Calculated properties

We ran HSE06@PBE on orthorhombic Ge2 O8 Si1 Sn1 (Cmm2, No. 35) and found that its calculated direct gap Eg,dir is 3.616 eV.
We ran LDA on Sr2HfZrO6 (P21/c) (+0.8% biaxial strain in the (001) plane) and found that its calculated direct gap Eg,dir is 3.691 eV.
We ran GLLB-SC on 8H-silicon carbide (-1% biaxial strain parallel to (0001)) and found that its calculated direct gap Eg,dir is 4.072 eV. When unstrained SiC (cubic, F-43m) is measured, the smallest direct gap is 6.0 eV (300 K).
We ran HSE06@PBE on orthorhombic arsenous chloride (AsCl₃) (P2₁2₁2₁, No. 19) (under uniaxial strain of -2% in the [001] direction) and found that its calculated direct gap Eg,dir is 5.281 eV.
When MgSnO2 (P4mm) is calculated with RPBE, the calculated direct gap Eg,dir is 1.901 eV.
When Cs2PbSnBr6 (P4/mmm) (on the lattice of Cs2PbSnI6) is calculated with HSE06@PBE, the calculated direct gap Eg,dir is 2.321 eV.
We ran r²SCAN+rVV10 on trigonal As2 Ge2 Te5 (P3̄m1, No. 164) (-1.2% biaxial strain parallel to (0001)) and found that its calculated direct gap Eg,dir is 0.457 eV.
When monoclinic Ga₃AlN₄ (gallium aluminum nitride) (Cm, No. 8) is calculated with HSE06@PBE, the calculated direct gap Eg,dir is 3.478 eV. Measurements on Ga3AlN4 (alloy, P63mc) find a band gap of 3.95 eV (film, 106 nm, 300 K, spectroscopic ellipsometry).
When Sn2Ge3SiN8 (Cm) (+1.5% biaxial strain in the (001) plane, other dimensions held) is calculated with HSE06@PBE, the calculated direct gap Eg,dir is 2.063 eV.
We ran HSE06 on TiO2 (Pa-3) (on the lattice of SnO2) and found that its calculated direct gap Eg,dir is 2.680 eV. In experiments on unstrained TiO2 (anatase, I41/amd), the smallest direct gap is 3.98 eV (experiment quoted from earlier work).
When zinc-blende ZnO ((110) plane strained biaxially by -4.5%, remaining dimensions unchanged) is calculated with PBE0@PBE, the calculated direct gap Eg,dir is 3.328 eV. In experiments on unstrained ZnO (zinc blende, F-43m), the band gap is 3.27 eV.
When rhombohedral S3 Sb1 Tl3 (R3m, No. 160) (under uniaxial strain of +0.75% in the [112̄0] direction) is calculated with PBE, the calculated direct gap Eg,dir is 1.190 eV.